PBE+D4 predicts that an atomically thin sheet of B2PN has an IP of 5.2 eV.
revTPSS predicts that the (001) surface of rutile MgF2 (P42/mnm) (6.2 Å film) has an IP of 8.3 eV.
r2SCAN meta-GGA predicts that a (11-20) slab of rhombohedral Mg2SSe (R-3m) (t_film = 7.5 Å) has an IP of 5.4 eV.
r2SCAN meta-GGA gives a (010) slab of orthorhombic HfSiO4 (Cmmm) (t_film = 12.9 Å) an IP of 7.5 eV.
DFT (PBEsol) gives a (100) slab of tetragonal AlB2N3 (I-4m2) (t_film = 8.1 Å) an IP of 5.4 eV.
DFT-LDA gives a (10-10) slab of trigonal Mg2CdZn3O6 (P31m) (t_film = 14.9 Å) an IP of 5.8 eV.
HSE06@PBE gives a (010) slab of monoclinic ZnSnAsP (Cc) (t_film = 12.2 Å) an IP of 5.4 eV.
DFT (PBE) predicts that a (110) slab of tetragonal Ca3BN3 (P4/mmm) (t_film = 10.1 Å) has an IP of 2.8 eV.
DFT (PBEsol) gives a (11-20) slab of trigonal HgZnSSe (P3m1) (t_film = 6.0 Å) an IP of 5.8 eV.
HSE06@PBE predicts that a (010) slab of monoclinic Y2HfGeO7 (Cm) (t_film = 13.9 Å) has an IP of 6.9 eV.
HSE06@PBE gives a (10-10) slab of wurtzite ZnSe (t_film = 13.8 Å) an IP of 6.3 eV. Experimentally, ZnSe (F-43m) has an ionisation energy of 6.7 eV (sum of band gap and electron affinity).
DFT (PBEsol) predicts that the (100) surface of Ga3PAs2 (Imm2) (7.9 Å film) has an IP of 5.1 eV.
RPBE gives a (010) slab of monoclinic AlTaO4 (C2/c) (t_film = 15.0 Å) an IP of 6.8 eV.
DFT (PBEsol) predicts that a (001) surface slab of ZnSnO3 (thickness ≈ 12 Å) has an IP of 7.8 eV.
DFT (PBEsol) predicts that a (11-20) slab of trigonal Zn3S2Se (P3m1) (t_film = 3.9 Å) has an IP of 6.0 eV.
HSE06@PBE predicts that a (11-20) slab of hexagonal LiO (P63/mmc) (t_film = 7.9 Å) has an IP of 5.9 eV.
DFT-LDA gives an atomically thin sheet of delta-GaSe (2 layers thick) an IP of 5.7 eV. In the lab, GaSe (P-6m2) shows an ionisation energy of 5.4 eV (ultraviolet photoemission in ultrahigh vacuum).
HSE06@PBE gives the (010) surface of MgGeAs2 (Pna21) (8.4 Å film) an IP of 5.6 eV.
PW91 gives a (110) slab of rock-salt MgS (Fm-3m) (t_film = 11.0 Å) an IP of 5.1 eV.
r²SCAN+D3(BJ) predicts that a sheet of Bi2Sb2SeTe2S3 (remark: doubtful) has an IP of 5.5 eV.
HSEsol gives an atomically thin sheet of WSe2 an IP of 5.6 eV.
r²SCAN+D4 gives an atomically thin sheet of hexagonal BiTeI (P63mc) (1L) (remark: doubtful) an IP of 5.8 eV.
DFT (PBEsol) gives a (11-20) slab of wurtzite CdO (t_film = 5.5 Å) an IP of 5.9 eV.
PBE+D4 gives an atomically thin sheet of monoclinic AlCl3 (C2/m) (1L) an IP of 8.0 eV.